Simulation summary

With HSE06 hybrid DFT, we obtain for TlNiInF6 [No. 149] (keeping the TlNiGaF6 lattice) a magnetic moment of 0.22 μB per atom.
Calculations on ScBi3Ru2O9 [No. 12] (at p = 10 GPa) with DFT (PBEsol) yield a magnetic moment of 0.10 μB per atom.
Calculations on CoPtNi [No. 156] with r2SCAN meta-GGA yield a magnetic moment of 0.97 μB per atom.
Calculations on FeCo2S4 [No. 12] with r2SCAN meta-GGA (remark: doubtful: it relaxed to a cell whose proportions differ from the given one's by over 8%) yield a magnetic moment of 0.49 μB per atom.
With optB86b-vdW, we obtain for VWS3Se [No. 156] a magnetic moment of 0.13 μB per atom.
Calculations on LiCrS2 [No. 164] with PBEsol+SOC (remark: not the ground state) yield a magnetic moment of 0.75 μB per atom.
Calculations on Fe3Co2Al3 [No. 160] (at p = 12 GPa) with DFT (PBEsol) yield a magnetic moment of 0.40 μB per atom.
Calculations on MnCo4Ga3 [No. 47] (+2.4% biaxial strain in (100), no Poisson relaxation) with r2SCAN meta-GGA (remark: doubtful) yield a magnetic moment of 0.64 μB per atom.
With DFT (PBEsol), we obtain for TiCu2Al [No. 221] a magnetic moment of 0.15 μB per atom.
With DFT (PBEsol), we obtain for Mn6NiBi2 [No. 189] (-3% biaxial strain parallel to (10-10)) a magnetic moment of 0.03 μB per atom.
Calculations on BaAg2IrF8 [No. 10] (+3% biaxial strain parallel to (100)) with HSE06 hybrid DFT yield a magnetic moment of 0.08 μB per atom.
Calculations on Fe6Mg2SnPb3 [No. 44] (at p = 9 GPa) with r2SCAN meta-GGA yield a magnetic moment of 1.15 μB per atom.
With DFT (PBEsol), we obtain for tetragonal rutile VO2 ([110]–[001] shear strain: +2.25%) a magnetic moment of 0.33 μB per atom.
Calculations on V3Mn4Si [No. 166] with r2SCAN meta-GGA (remark: doubtful) yield a magnetic moment of 0.13 μB per atom.
Calculations on Sr2RuFeO6 [No. 12] (ε_[100] = +0.5%, uniaxial) with r2SCAN meta-GGA yield a magnetic moment of 0.80 μB per atom.
With DFT (PBEsol), we obtain for MnNiSb2 [No. 164] (remark: not the ground state) a magnetic moment of 0.66 μB per atom.
With r2SCAN meta-GGA, we obtain for K2NaUCl6 [No. 225] a magnetic moment of 0.30 μB per atom.
With sX-LDA, we obtain for NaMoTl2F6 [No. 225] a magnetic moment of 0.30 μB per atom.
Calculations on UCu2P2 [P-3m1] (+2.25% biaxial strain in the (10-10) plane, other dimensions held) with r2SCAN meta-GGA yield a magnetic moment of 0.40 μB per atom.
With WC, we obtain for CsLiFeS2 [No. 67] (FM configuration) a magnetic moment of 0.80 μB per atom.
With HSE06 hybrid DFT, we obtain for tetragonal SrRuO3 [No. 140] (at p = 3 GPa) a magnetic moment of 0.40 μB per atom. Measurements on SrRuO3 (Pnma) find a net moment of 0.324 μB/atom (roughly, extrapolated to 0 K, by SQUID magnetometry, on a single crystal).
With r2SCAN meta-GGA, we obtain for Ti3TaCo4Si4 [No. 25] (keeping the Ti3TaCo4Al4 lattice) a magnetic moment of 0.46 μB per atom.
With r2SCAN meta-GGA, we obtain for FeNi9Zn2 [No. 123] a magnetic moment of 0.65 μB per atom.
With HSE06+D3, we obtain for C4H12Br4FeP [No. 216] (at p = 2 GPa) a magnetic moment of 0.23 μB per atom.